First-principles data

When Ta$_{3}$Nb$_{3}$CN$_{5}$ in No. 99 is calculated with PBE+SOC (remark: doubtful: it includes the strain energy of another functional's geometry), the formation energy is -0.90 eV/atom.
When GeHf$_{2}$O$_{6}$ in No. 21 is calculated with MACE-MPA-0 (machine-learned potential), the maximum zone-centre phonon frequency ω$_{max}$ of the modelled cell is 893.9 1/cm.
When the neutral Zr vacancy in ordered Zr$_{0.5}$Ti$_{0.5}$N in No. 166 (supercell of 28 atoms) is calculated with DFT-PBEsol, the near-Fermi-level density of states (DOS, window half-width ≈ 0.4 eV) is 0.292 states/eV per atom.
We ran PET-OMat-S (machine-learned potential) on a Zn-for-Al substitution (site 2 of 3) in ordered Al$_{1.5}$Ga$_{0.5}$O$_{3}$ in No. 146 (site fraction 1/12) and found that its energy of substitution is 5.31 eV.
When the ordered Ga$_{0.75}$Al$_{0.25}$As (11$\bar{2}$0) surface in No. 156 (4.0 Å thick) is calculated with DFT-r2SCAN, the ionization energy is 5.81 eV.
When a free-standing 2D crystal of orthorhombic As (5-layer) is calculated with DFT (LDA), the near-Fermi-level density of states (DOS, window half-width ≈ 0.2 eV) is 0.034 states/eV per atom.
We ran DFT-PBEsol on MgLiSn in No. 216 and found that its near-Fermi-level density of states (DOS, window half-width ≈ 0.2 eV) is 0.426 states/eV per atom and its mean carrier speed at the Fermi energy is 8.384 10⁵ m/s.
When Zr2Co2BiSb in P-4m2 is calculated with DFT-PBE (remark: doubtful: it includes the strain energy of another functional's geometry), the formation energy referenced to the F$\bar{4}$3m phases of ZrCoBi and ZrCoSb is 3.713 meV/atom.
We ran vdW-DF-C09 on a sheet of NiSb2Te4 in R-3m (1 layer) and found that its E$_{vac}$ − E$_{F}$ is 4.25 eV.
When the neutral Al vacancy in GaAlNP in No. 25 (relative to the pure elements, supercell of 32 atoms) is calculated with PET-OMat-S (machine-learned potential), the E$_{form}$ is 3.87 eV.
When the ordered In$_{0.5}$Al$_{0.5}$P$_{0.5}$As$_{0.5}$ (11$\bar{2}$0) surface in No. 156 (6.1 Å thick) is calculated with WC, the electron affinity χ is 4.39 eV.
When a Ga-for-Si substitution (site 1 of 2) in NbTi$_{3}$Si$_{2}$Ge$_{2}$ in No. 6 (site fraction 1/8) is calculated with r²SCAN+rVV10, the energy of substitution is 0.20 eV.
We ran PBEsol0 on the ordered In$_{0.5}$Al$_{0.5}$Sb$_{0.5}$As$_{0.5}$ (11$\bar{2}$0) surface in No. 156 (19.7 Å thick) and found that its ionization energy is 5.55 eV.
We ran MACE-MPA-0 (machine-learned potential) on YCo$_{3}$B$_{2}$ in No. 191 and found that its cell volume per atom is 10.8 A^3/atom. In experiments on it, the volume is 11.18 Å³/atom (diffraction).
We ran DFT-PBE on Cl substituting for Se in a sheet of ZrSnS2Se2 (8.33% Cl) and found that its E$_{vac}$ − E$_{F}$ is 5.82 eV.
When the Ta$_{2}$O$_{5}$ (0 1 0) surface in No. 59 (6.6 Å thick) is calculated with DFT-r2SCAN, the ionization energy is 5.91 eV.
When the Sr$_{2}$Si (0 1 0) surface in No. 62 (10.2 Å thick) is calculated with DFT-PBEsol, the average distance from each atom to its closest neighbor is 3.079 angstrom, the slab thickness d between the centres of the outermost atoms is 8.400 angstrom and the shortest interatomic distance is 3.016 angstrom.
When Ga3Al2As5 in R3m is calculated with PBEsol+D3, the computed width of the largest electronic gap close to E$_{F}$ is 0.636 eV and the computed HOMO-LUMO energy gap ΔE$_{HL}$ is 0.636 eV. In the lab, Al0.40Ga0.60As (alloy, F-43m) shows a band gap of 1.92 eV (film, 296 K, band-edge photoluminescence peak energy, composition by AES).
When Cd$_{2}$Zn$_{5}$STe$_{6}$ in No. 160 is calculated with PET-OMat-S (machine-learned potential), the C44 is 15.87 GPa.
When a neutral Te-on-P antisite in a sheet of AsPTe3 (30-atom cell, from the pure elements) is calculated with DFT-PBE (remark: doubtful), the E$_{form}$ is 0.50 eV.
When LaLu5ScAlO12 in Cm is calculated with DFT-PBEsol, the formation energy is -3.49 eV/atom.
When a neutral Nb-on-Se antisite defect in Nb$_{5}$Se$_{4}$ in No. 87 (in the niobium-rich limit, using a cell of 27 atoms) is calculated with PET-OMat-S (machine-learned potential), the E$_{form}$ is 1.53 eV.
We ran DFT-PBEsol on the wurtzite InN (10$\bar{1}$0) surface (12.4 Å thick) and found that its computed lowest direct band-gap energy E$_{dir}$ is 0.342 eV. Experimentally, bulk InN (P63mc) has a band gap of 0.7 eV (approximate).
When the WMo$_{2}$ (0 0 1) surface in No. 139 (18.8 Å thick) is calculated with DFT (LDA), the near-Fermi-level density of states (DOS, window half-width ≈ 0.2 eV) is 0.799 states/eV per atom.